With PBE+D4, we obtain for ordered Al0.5Ga0.5Cl3 (#5) a volume per atom of 22.7 Å³/atom.
With GGA-PBE, we obtain for the (001) surface of TiO2 (Pnma) (13.5 Å film) (remark: doubtful: it includes the strain energy of another functional's geometry) a surface energy per unit area of 0.65 J/m². Measurements on TiO2 (rutile, P42/mnm) find a mean surface energy of 2.2 J/m² (surface enthalpy).
With HSE06@PBE, we obtain for YNbO4 (001) (#13) (film 7.9 angstroms in thickness) a computed energy gap of 5.60 eV. Measurements on bulk YNbO4 (monoclinic fergusonite, C2/c) find a band gap of 4.55 eV (powder, UV-vis diffuse reflectance).
With r2SCAN+D3(BJ), we obtain for the (11-20) surface of Nb3CN2 (P-6m2) (6.0 Å film) (remark: doubtful: it includes the strain energy of another functional's geometry) a surface energy per unit area of 3.36 J/m².
Calculations on TiWO5 (100) (#31) (film 3.8 angstroms in thickness) with revPBE (remark: doubtful: it includes the strain energy of another functional's geometry) yield a surface energy per unit area of 0.35 J/m².
Calculations on the (100) surface of TiNiSi2 (Pmn21) (5.7 Å film) with LDA yield a WF of 4.61 eV.
Calculations on Ba2TiPbO6 (#99) with GGA-PBEsol yield a computed largest energy gap near the Fermi level of 1.030 eV and a computed energy gap between occupied and unoccupied states of 1.030 eV.
Calculations on the (0001) surface of InCu3O2 (R-3m) (13.0 Å film) with LDA yield a computed minimum direct band gap of 0.306 eV.